- triclinic MgCu₂Zn₁₀ intermetallic in P-1, triclinic, Co-on-Cu substitution (site 2 of 2), substitution level 1/4: BEEF-vdW electronic DOS in a window of about ±0.4 eV centered on the Fermi energy 0.312 states/eV per atom
- monoclinic strontium lanthanum silver selenide SrLaAgSe₃ in P2₁/m, monoclinic: r2SCAN+SOC (remark: doubtful: it includes the strain energy of another functional's geometry) ΔEf -1.79 eV atom⁻¹
- orthorhombic WP, (010) facet, 8.1 Å slab: r2SCAN+SOC electronic DOS in a window of about ±0.2 eV centered on the Fermi energy 0.568 states/eV per atom
- rhombohedral yttrium nitride Y₂N in R-3m, rhombohedral, (10-11) facet, 8.9 Å slab: PBEsol electron work function 3.15 eV
- ScPdNiGa in F-43m, neutral Ni-on-Pd antisite, 32-atom cell, from the pure elements: r2SCAN energy of formation 0.57 eV
- Ru2NiCuAl4 in Cm: r2SCAN length of lattice vector a 5.680 Å, b-axis length 5.681 Å, unit cell dimension c 6.962 Å
- hexagonal PtAu intermetallic in P6₃/mmc, hexagonal, (10-10) facet, 9.7 Å slab: r2SCAN electron work function 5.46 eV
- orthorhombic VAu₂ intermetallic in Cmcm, orthorhombic: PET-OMat-S (machine-learned potential) (remark: doubtful) ΔEf -0.02 eV atom⁻¹
- rhombohedral cadmium mercury zinc sulfide Cd₃HgZnS₅ in R3m, rhombohedral: PBEsol effective mass of electrons 0.08 m₀
- Na2ScCrSe4 in P2/m, As substituting for Se (next to 1 Cr, 3 Na and 2 Sc), 1 in 16: r2SCAN M_tot per cell 11 μB, highest spin magnetic moment among all atomic sites 3.081 μB
- wolframite-type ScNbO₄ in P2/c, monoclinic: revPBE0 calculated largest energy gap near the Fermi level 5.985 eV, calculated gap between the highest occupied and lowest unoccupied levels 5.985 eV; vs observed: band gap 4.8 eV (monoclinic wolframite-type, powder, UV-vis diffuse reflectance)
- Mn3CoSi4 in R3, Ir substituting for Co, 1 in 4: r2SCAN length of lattice vector a 6.430 Å, unit cell dimension c 7.839 Å, average bond length at the dopant site (13 nearest neighbors) 2.654 Å, change in average atomic volume 1.702 %
- Heusler LiNi2Ge in Fm-3m, neutral Ni-on-Ge antisite, 32-atom cell: r2SCAN mean outward displacement of first-shell atoms from the defect site -0.007 Å, largest host-atom relaxation distance 0.035 Å
- orthorhombic AgInSe₂: MACE-MPA-0 (machine-learned potential) ΔEf -0.44 eV atom⁻¹; vs observed: AgInSe2 (I-42d): formation enthalpy -241.8 kJ/mol
- YPS in P4/nmm: LDA calculated E_gap 0.00 eV
- PdAu2In in I-4m2, (100) surface, 10.3 Å film: HSE06 calculated E_gap 0.00 eV
- NdTe, (001) film, about 10 Å thick, with La for the outermost Nd: PBEsol net spin moment 0.63 μB/atom
- monoclinic Mg₂Sc₃Ag₃ intermetallic in C2/m, monoclinic, neutral Sc vacancy (next to 8 Ag and 6 Sc), 32 atoms per supercell: r2SCAN (remark: doubtful: the average over energy may be far from the value at the Fermi level itself, and can even change the other way) electronic DOS in a window of about ±0.4 eV centered on the Fermi energy 0.730 states/eV per atom
- ZnGaSnSb3 in Imm2, neutral Sn-on-Ga antisite, 30-atom cell, from the pure elements: MS-B86bl (remark: doubtful: it includes the strain energy of another functional's geometry) energy of formation 0.64 eV
- Ca₂Ga₃Al intermetallic, (010)-oriented slab, ~9 Å thick, indexed on the ordered crystal's axes, outermost Al replaced by Zn: PBEsol average distance from each atom to its closest neighbor 2.777 Å, separation of the outermost nuclei along the surface normal 7.008 Å, shortest interatomic distance between a substituted site and the remainder of the film 2.600 Å
- ScZrSi in P31m, Ge substituting for Si (next to 6 Sc and 3 Zr), 1 in 18: r2SCAN+SOC substitution energy E_sub -0.14 eV
- Ge₂SSe, neutral Ge-on-Se antisite defect in a sheet, 32 atoms per supercell: PBEsol calculated largest energy gap near the Fermi level 0.615 eV, calculated gap between the highest occupied and lowest unoccupied levels 0.000 eV
- tetragonal barium iridium nickel silicide BaIrNiSi₂ in I-4m2, tetragonal: PBEsol ΔEf -0.65 eV atom⁻¹
- monoclinic iron chromium selenide FeCr₂Se₄ in C2/m, monoclinic, (010) facet, 9.0 Å slab: r2SCAN net spin moment 1.43 μB/atom